Formula; Symmetry; Case; Theory; Remark; Computed band gap Eg [eV]; observed
Ba2CaSb2; No. 164; -; r²SCAN; -; 0.56; -
YF3; No. 194; lattice parameters set to PuF3 values; HSE; -; 9.31; -
Mg3LaY2Ag3; Amm2; -; HSE; -; 0.00; -
Cu6MgGe; Amm2; -; HSE; -; 0.00; -
HfO2; No. 61; -; DD-r2SCANH; -; 6.91; HfO2 (amorphous): band gap 5.7 eV (electron energy loss spectroscopy)
ZrTiSi4; No. 2; [100]–[010] shear strain: +1.5%; HSE; -; 0.00; -
C16H11ClO; No. 1; uniaxial strain ∥ [010]: +1.5%; HISS; -; 3.40; -
BaZrHf2O7; No. 5; lattice parameters set to BaZrTi2O7 values; HSE; doubtful: two programs disagree under PBEsol; 5.56; -
Ta2Ir2Al; No. 127; -; WC; -; 0.00; -
rhombohedral perovskite LaCoO3; -; -0.5% biaxial strain parallel to (0001); GGA-PBEsol; -; 0.00; unstrained LaCoO3 (perovskite, R-3c): band gap 0.8 eV (approximate value)
Co2AlSi; No. 225; spin-paired calculation; HSEsol; -; 0.00; -
NpNi2Ge2; No. 123; uniaxial strain ∥ [001]: +1.5%; GGA-PBEsol; -; 0.00; -
LuGaCl6; No. 5; -; HSE06+D3; -; 5.07; -
Ag6SO6; No. 148; -; evGW0@PBEsol; -; 0.88; -
ZnGaAsS; R3m; -1.6% biaxial strain in the (0001) plane; GGA-PBEsol; -; 0.86; -
HgCl2; No. 62; +1.5% biaxial strain parallel to (100); HSE06+D3; -; 4.41; unstrained HgCl2 (Pnma): band gap 4.4 eV
Ba2CuAgSb2; No. 187; -; N12; -; 0.00; -
Ba4As2S; Fd-3m; on the lattice of Ba4P2S; r²SCAN; -; 1.13; -
InAl7As7P; Cm; +3% biaxial strain in the (100) plane, other dimensions held; HSE; -; 2.03; -
TaTi3P4; No. 5; P = 16 GPa; SCAN; -; 0.00; -
Ga7AlSe5S3; No. 156; P = 3 GPa; PBEsol+D3(BJ); -; 0.88; -
Mg4SSe3; No. 38; +3.6% biaxial strain parallel to (001); DD-r2SCANH; -; 4.28; -
LaLuAl2O6; No. 123; -; SCAN0; -; 5.75; -
PbSnO3; C2/m; -1.5% biaxial strain in the (001) plane; revPBE0; -; 3.69; unstrained PbSnO3 (Fd-3m): band gap 2.8 eV (powder, UV-vis diffuse reflectance)
Eu3HgSTe3; R3m; +3% biaxial strain in the (11-20) plane; HSE; -; 0.00; -
YBiO4; No. 141; -; r²SCAN; -; 1.40; -
MgCdTe2; No. 160; -; LDA; -; 1.26; -
GeSc2Te4; No. 160; -; LDA; -; 0.00; -
Zr2FeGaC; No. 123; -; HSE; not the ground state; 0.00; -
BaCuBiS3; No. 11; uniaxial strain ∥ [010]: +0.75%; HSE; -; 1.83; -
BaAl2O4; No. 182; -1.2% biaxial strain parallel to (0001); mBJ; -; 6.54; unstrained BaAl2O4 (P63): band gap 5.8 eV (approximate)
Rb4KNaSb2; No. 187; -; GGA-PBEsol; -; 0.19; -